PtTe2 (No. 164), (0001) plane strained biaxially by -2% / hybrid DFT (HSE06) / calculated energy band gap 0.00 eV [experiment: PtTe2 (layered 1T, P-3m1): band gap 0.5 eV (monolayer, scanning tunneling spectroscopy)]
Ir6Al5Si (Cmmm), on the lattice of Co6Al5Si / HSEsol / calculated energy band gap 0.00 eV
Nb2TaSiGe (No. 26) / DFT (r2SCAN) / calculated energy band gap 0.00 eV
VSeS (No. 166) / rMS-RPBEl / calculated energy band gap 0.00 eV
HgSrAs (No. 187) / revTPSS / calculated energy band gap 0.00 eV
AuCrSe4 (No. 10), ↑↑↓ spin order / DFT-PBEsol / calculated energy band gap 0.00 eV
AlIrNbLi (No. 129) / PBEsol+DMFT / calculated energy band gap 0.00 eV
HfRb4S4 (No. 121), at 4 gigapascals / DSH / calculated energy band gap 5.14 eV
Sn2Ga2Co3 (No. 166) / MS2 / calculated energy band gap 0.00 eV
RuLuBa2O6 (No. 123) / hybrid DFT (HSE06) / calculated energy band gap 0.00 eV
PbZn2Ba2 (No. 15) / hybrid DFT (HSE06) / calculated energy band gap 0.00 eV
NaCd2InS4 (I-42m), on the lattice of AgCd2InS4 / revM06 / calculated energy band gap 4.15 eV
PdNb2Se6 (C2/m), -1.5% biaxial strain in the (100) plane / r2SCAN+D3(BJ) / calculated energy band gap 0.00 eV
AlSnF5 (No. 71) / TM / calculated energy band gap 3.59 eV
La2C2N4ClF (No. 6) / N12 / calculated energy band gap 2.70 eV
argyrodite-type Li6PS5Cl / hybrid DFT (HSE06) / calculated energy band gap 3.54 eV [experiment: band gap 3.88 eV (powder, UV-vis diffuse reflectance)]
SbTeBr (No. 156) / rev-vdW-DF2 / calculated energy band gap 0.68 eV
SnGe5N8 (F-43m), on the lattice of SnSi5N8 / rev-vdW-DF2 / calculated energy band gap 2.71 eV
Mo2Ga2C (P63/mmc), -1.6% uniaxial strain along [0001] / WC / calculated energy band gap 0.00 eV [experiment: unstrained Mo2Ga2C (P63/mmc): band gap 0 eV (metallic, no gap)]
Ge6SnTe8 (No. 148), under +2.25% shear between [11-20] and [0001] / MS2 / calculated energy band gap 0.00 eV
TiV2W (Immm), -1% biaxial strain in the (100) plane / DFT (r2SCAN) / calculated energy band gap 0.00 eV
C8H16N2O8S2 (P-1), at 4 GPa / r2SCAN+D3(BJ) / calculated energy band gap 3.36 eV
ordered PbS0.1Se0.1Te0.8 (No. 12) / hybrid DFT (HSE06) / calculated energy band gap 0.74 eV
C14H14Cl2HgN2O (No. 2) / DFT (LDA) / calculated energy band gap 2.02 eV